Calculated properties

PBEsol gives the Th-Fe compound ThFe<sub>3</sub> (R-3m) a volume of 15.1 Å3/atom. When it is measured, the volume is 16.27 Å³/atom (diffraction).
PBE predicts that neutral V<sub>Al</sub> (site 1 of 3) in gallium aluminum arsenide Ga<sub>4</sub>Al<sub>3</sub>As<sub>7</sub> (Cm) (vs. pure elements, 42 atoms/cell) has an energy of formation of 3.65 eV.
PW91 gives the (010) facet of GeO<sub>6</sub>Te<sub>2</sub> (P2<sub>1</sub>/c) (d<sub>slab</sub> = 13.8 Å) an electron affinity (EA) of 4.26 eV.
PBEsol gives F<sub>O</sub> in rutile-type iridium oxide (on 1 of 16 sublattice sites) a substitution energy of 0.57 eV.
LDA gives B<sub>C</sub> in β-potassium carbonate (x_B = 8.33%) a total spin moment per cell of 0.997 μ_B and a maximum site-projected spin moment of 0.334 μ_B.
MACE-MPA-0 (machine-learned potential) gives the copper tin oxide CuSnO<sub>2</sub> (P4mm) (remark: doubtful: it includes the strain energy of another functional's geometry) a formation energy of -0.95 eV/atom.
LDA gives ordered Sc<sub>0.6</sub>In<sub>0.4</sub>N (Immm) (remark: doubtful: it includes the strain energy of another functional's geometry) a formation energy of -1.36 eV/atom.
PBE+rVV10L predicts that Bi<sub>3</sub>Na<sub>4</sub>SbSe<sub>8</sub> (R-3m) (remark: doubtful: it includes the strain energy of another functional's geometry) has a formation energy of -0.71 eV/atom.
WC predicts that the (100) facet of orthorhombic iron diselenide (d<sub>slab</sub> = 11.8 Å) (remark: doubtful) has a vacuum work function of 4.59 eV.
PW91 gives the (11-20) facet of ordered Sn<sub>0.5</sub>Ge<sub>0.5</sub> (P6<sub>3</sub>mc) (H-capped slab of thickness 6.5 Å) an electron affinity (EA) of 3.61 eV.
PBEsol gives the (001) surface of Mo (Im-3m) (7.9 Å film) a vacuum work function of 3.98 eV. Experimentally, it has a work function of 4.4 eV (single crystal, (001) face).
PBE predicts that the (100) facet of strontium calcium titanium oxide SrCaTi<sub>2</sub>O<sub>6</sub> (I-42m) (d<sub>slab</sub> = 8.1 Å) has a computed band gap of 2.49 eV.
LDA predicts that a neutral C-on-Co antisite in CoC2N2S2 (C2/m) (28-atom cell) (remark: doubtful) has a total spin moment per cell of 3 μ_B and a maximum site-projected spin moment of 0.973 μ_B.
LDA gives the (010) facet of Pt<sub>3</sub>S<sub>2</sub>Se<sub>4</sub> (Cm) (d<sub>slab</sub> = 5.6 Å) a surface energy per unit area of 1.17 J m-2.
r2SCAN gives ordered In<sub>0.5</sub>Ga<sub>0.5</sub>S (P6<sub>3</sub>mc) a hole conductivity effective mass (directional harmonic mean) of 0.359 m_e.
PBEsol predicts that the (100) facet of Nb-Ni-Al compound NbNiAl<sub>2</sub> (I-4m2) (d<sub>slab</sub> = 3.8 Å) (remark: doubtful) has an electronic density of states near the Fermi level (within about 0.2 eV) of 0.644 states/eV per atom.
r2SCAN gives Sn<sub>Si</sub> in CHf<sub>2</sub>Si (Imm2) (x_Sn = 12.5%) an electronic density of states near the Fermi level (within about 0.4 eV) of 0.584 states/eV per atom.
rVV10 gives Sb<sub>Te</sub> (site 2 of 4) in Bi<sub>4</sub>GeSnTe<sub>8</sub> (P-1) (on 1 of 16 sublattice sites) a computed largest energy gap near the Fermi level of 0.273 eV and a computed E<sub>LUMO</sub> − E<sub>HOMO</sub> of 0.000 eV.
r2SCAN gives W<sub>Nb</sub> in Ta-Nb-Co compound TaNb<sub>2</sub>Co<sub>3</sub> (P4/mmm) (on 1 of 8 sublattice sites) a substitution energy of 0.77 eV.
PBEsol predicts that the lead zinc oxide PbZnO<sub>2</sub> (P3<sub>1</sub>21) has a volume of 15.5 Å3/atom.
PBEsol gives Tl2Te5 (I4/m) a bulk modulus of 19 GPa.
PBE predicts that the (100) facet of cobalt nickel silicide CoNiSi<sub>2</sub> (Pmn2<sub>1</sub>) (d<sub>slab</sub> = 4.8 Å) has a surface energy per unit area of 1.94 J m-2.
PET-OMat-S (machine-learned potential) gives neutral Sn<sub>Ca</sub> in Ca-La-Sn compound CaLaSn (P6<sub>3</sub>/mmc) (vs. pure elements, 36 atoms/cell) an energy of formation of 0.11 eV.
LDA gives the (110) facet of iron nickel boride FeNi<sub>3</sub>B<sub>2</sub> (Fmm2) (d<sub>slab</sub> = 5.4 Å) (remark: not the ground state; doubtful: it includes the strain energy of another functional's geometry) a surface energy per unit area of 3.04 J m-2.
HSE06@PBE gives neutral S<sub>Te</sub> (site 1 of 3) in a sheet of BiS<sub>3</sub>Sb<sub>3</sub>Te<sub>3</sub> (supercell of 20 atoms) (remark: doubtful) an electron affinity (EA) of 4.75 eV.
PBE predicts that BaSrZrTiO6 (F-43m) (remark: doubtful: it includes the strain energy of another functional's geometry) has a formation energy of -3.32 eV/atom.
PET-OMAD-S (machine-learned potential) gives Cd<sub>2</sub>SeTe<sub>3</sub>Zn<sub>2</sub> (R3m) a Hill shear modulus of 17.50 GPa, an aggregate Young's modulus Y (VRH) of 46.66 GPa, a C<sub>11</sub> of 73.39 GPa, a C<sub>12</sub> of 33.19 GPa, a C<sub>13</sub> of 30.95 GPa and a C<sub>33</sub> of 81.69 GPa.
r²SCAN+rVV10 gives the magnesium cadmium oxide Mg<sub>4</sub>Cd<sub>3</sub>O<sub>7</sub> (C2/m) a hole conductivity effective mass (directional harmonic mean) of 1.232 m_e.
PBE predicts that the (11-20) facet of CrN (chromium nitride) (P-6m2) (d<sub>slab</sub> = 5.4 Å) has a mean NN distance of 1.929 Å, a vertical distance between the film's topmost and bottommost nuclei of 3.952 Å and a minimum distance between any two atoms of 1.887 Å.
MACE-MPA-0 (machine-learned potential) predicts that CuS<sub>3</sub>Sc<sub>3</sub>Se<sub>2</sub> (P-62m) has a Hill shear modulus of 8.37 GPa, an aggregate Young's modulus Y (VRH) of 23.57 GPa, a C<sub>11</sub> of 67.96 GPa, a C<sub>12</sub> of 49.95 GPa, a C<sub>13</sub> of 31.26 GPa and a C<sub>33</sub> of 46.57 GPa.
PBE gives the (001) facet of MgGeO<sub>3</sub> (magnesium metagermanate) (C2/m) (d<sub>slab</sub> = 5.9 Å) a surface energy per unit area of 0.84 J m-2.
PBE predicts that Ag<sub>Pb</sub> (next to 4 Se and 2 Te) in ordered PbSe<sub>0.2</sub>Te<sub>0.8</sub> (Fmmm) (on 1 of 15 sublattice sites) has a computed largest energy gap near the Fermi level of 0.792 eV and a computed E<sub>LUMO</sub> − E<sub>HOMO</sub> of 0.000 eV.